DFT results

* monoclinic MgGeO3 (magnesium metagermanate) [C2/m]: GGA-PBE mean atomic volume 11.3 Å³ per atom [experiment: MgGeO3 (C2/c): volume 10.88 Å³/atom (293 K, diffraction)]
* rhombohedral CMoNTi [R3m]: GGA-PBE mean atomic volume 10.1 Å³ per atom
* tetragonal CuMnRbS2 [I-4m2], biaxially strained by -3% in the (001) plane: GGA-PBE mean atomic volume 21.3 Å³ per atom
* WMoO6, sheet, +1.6% biaxial strain in its plane: HSE06 calculated E_g 1.09 eV
* TiO2(B) [C2/m], +0.8% biaxial strain in the (001) plane: GGA-PBE mean atomic volume 12.3 Å³ per atom [experiment: unstrained TiO2 (P42/mnm): volume 10.39 Å³/atom (300 K, diffraction)]
* trigonal GaIn5N6 [P3m1], +2.4% [0001] uniaxial strain, lateral dimensions fixed: GGA-PBEsol strain energy 6.320 meV per atom, uniaxial stress (tension positive) 5.862 GPa
* Mg2ZnHgSTe3 [Pmm2]: HSE06@PBE calculated E_g 1.33 eV
* Sn3S2Se4 [P-3m1]: rev-vdW-DF2 orientationally averaged effective hole mass (harmonic average) 0.541 mₑ
* SnGeSe4 [Cmmm]: GGA-PBE heat of formation -0.03 eV atom⁻¹
* rhombohedral Hf2N5Ta3 [R-3m]: MACE-MPA-0 (machine-learned potential) polycrystalline shear modulus in the Voigt-Reuss-Hill approximation 75.46 GPa, aggregate Young's modulus Y (VRH) 209.8 GPa, elastic constant C11 419.3 GPa, elastic constant C12 267.4 GPa, elastic constant C13 277.5 GPa, elastic constant C33 382.9 GPa
* orthorhombic Li2O2Pd [Immm], biaxially strained by +2% in the (100) plane: RPBE lowest optical-branch frequency at the BZ center (negative for an imaginary mode) 224.6 cm-1
* orthorhombic CaRuO3 (calcium ruthenium trioxide) [Pnma], ε_[100] = -0.8%, uniaxial: GGA-PBEsol DOS near E_F (about ±0.4 eV) 0.669 states/eV per atom, near-E_F spin polarization -13.15 %, largest on-site spin moment 0.635 μB, strain energy 0.393 meV per atom, uniaxial stress (tension positive) -1.311 GPa
* zincblende gallium arsenide, +4.5% shear deformation between [110] and [001]: Tersoff (force field) lowest optical-branch frequency at the BZ center (negative for an imaginary mode) 347.1 cm-1
* tetragonal Co3Fe2Pt2 [I4/mmm]: MACE-MPA-0 (machine-learned potential) polycrystalline shear modulus in the Voigt-Reuss-Hill approximation 86.05 GPa, aggregate Young's modulus Y (VRH) 225.1 GPa, elastic constant C11 369.9 GPa, elastic constant C12 70.02 GPa, elastic constant C13 164.4 GPa, elastic constant C33 229.2 GPa
* orthorhombic dimolybdenum carbide: GGA-PBE cell parameter a 4.744 Å, unit-cell edge length b 6.069 Å, c-axis length 5.224 Å, density 9.004 g/cm^3, mean nearest-neighbour (NN) spacing 2.099 Å [experiment: a = 4.731 Å (powder XRD, on the paper's own axes), density 9.18 g/cm³ (β, orthorhombic)]
* monoclinic AgCu4Pt [Cm]: PET-OMat-S (machine-learned potential) (remark: without LO-TO splitting) maximum zone-center phonon frequency (no LO-TO splitting) 219 cm-1
* GeSi11 [Cm]: PET-OMat-S (machine-learned potential) heat of formation 0.01 eV atom⁻¹
* monoclinic AgCoO6Si2 [C2/c]: PBE+U net magnetic moment μ 0.20 μB per atom
* ErVB4 [Pbam]: GGA-PBE mean atomic volume 9.9 Å³ per atom [experiment: volume 9.90 Å³/atom (293 K, diffraction)]
* monoclinic ordered InP0.25Sb0.75 [Cm]: GGA-PBEsol heat of formation -0.06 eV atom⁻¹
* hexagonal NbC (niobium carbide) [P63/mmc]: GGA-PBE DOS near E_F (about ±0.2 eV) 0.467 states/eV per atom, ⟨v_F⟩ 5.775 10⁵ m/s
* orthorhombic ordered Zr0.25Ti0.75N [Imma]: r²SCAN (remark: doubtful: it includes the strain energy of another functional's geometry) heat of formation -1.92 eV atom⁻¹
* Ge2SiN4 [P21/m]: GGA-PBEsol cell parameter a 7.879 Å, unit-cell edge length b 3.022 Å, c-axis length 7.911 Å, density 4.650 g/cm^3, mean nearest-neighbour (NN) spacing 1.777 Å, β (conventional cell) 119.6 degrees
* B1 magnesium oxide: GGA-PBEsol static dielectric constant κ 10.4 [experiment: static permittivity 9.7 (halite)]
* rhombohedral NiPt [R-3m], constrained to the PtCu lattice: GGA-PBE mean nearest-neighbour (NN) spacing 2.676 Å, average nearest-neighbor distance at the 12-coordinate Ni site 2.706 Å
* zinc-blende ZnS [F-43m], -0.8% uniaxial strain along [110]: RPBE average electronic part of the relative permittivity 5.763, long-wavelength refractive index n_∞ averaged over polarisation directions 2.401 [experiment: unstrained ZnS (F-43m): refractive index 2.37 (at 589 nm); unstrained ZnS (cubic, F-43m): electronic permittivity 5.13]
* monoclinic ordered Ta0.5Nb0.5VO5 [Pm], at 5 GPa: r²SCAN (remark: doubtful) effective mass of electrons 1.67 mₑ
* Li3La [Pm-3m]: PET-OMat-S (machine-learned potential) (remark: without LO-TO splitting) maximum zone-center phonon frequency (no LO-TO splitting) 281 cm-1
* AgGaSeTe [Cm], -2.4% uniaxial strain along [001], other dimensions held: GGA-PBEsol DOS near E_F (about ±0.2 eV) 0.419 states/eV per atom, ⟨v_F⟩ 7.026 10⁵ m/s, strain energy 3.273 meV per atom, uniaxial stress (tension positive) -1.755 GPa
* HfNb5N6 [P-6m2]: r²SCAN DOS near E_F (about ±0.4 eV) 0.226 states/eV per atom
* chalcopyrite copper gallium telluride [I-42d]: GGA-PBE calculated min. direct gap 0.172 eV [experiment: band gap 1.23 eV (chalcopyrite)]
* Li4AlGa3O8 [P1], -2.4% biaxial strain in the (001) plane: PET-OMAD-S+D3(BJ) (machine-learned potential) strain energy 5.842 meV per atom, average of the two in-plane principal stresses (tension taken as positive) -3.590 GPa